According to SOGGA, La₃RuPb in Pm3̄m, no. 221 (fixed La₃RuSn cell) has a density of states within about 0.2 eV of the Fermi energy of 0.594 states/eV per atom, an isotropic shear modulus μ (Hill approximation) of 28.87 GPa, a Hill-averaged Young's modulus of 74.95 GPa, a C11 of 109.0 GPa, a C12 of 38.34 GPa and a C44 of 25.22 GPa.
According to r2SCAN meta-GGA, CoPd₃ in P4/nmm, no. 129 (fixed CoNi₃ cell) has a density of states within about 0.2 eV of the Fermi energy of 0.918 states/eV per atom, an electron spin polarization in an energy window around EF of -25.70 % and a maximum spin magnetic moment on a single atom of 1.841 μ_B. Measurements on unstrained CoPd3 (alloy, Fm-3m) find an ordered moment of 2 μB (for Co, neutron diffuse scattering).
At the PET-OMAD-S (machine-learned potential) level, TlTeS in P2₁/c, no. 14 shows a formation energy per atom of -0.07 eV per atom.
According to DFT-LDA, AgPd₂Zn in Fm3̄m, no. 225 has a V/N of 14.3 Å³ per atom.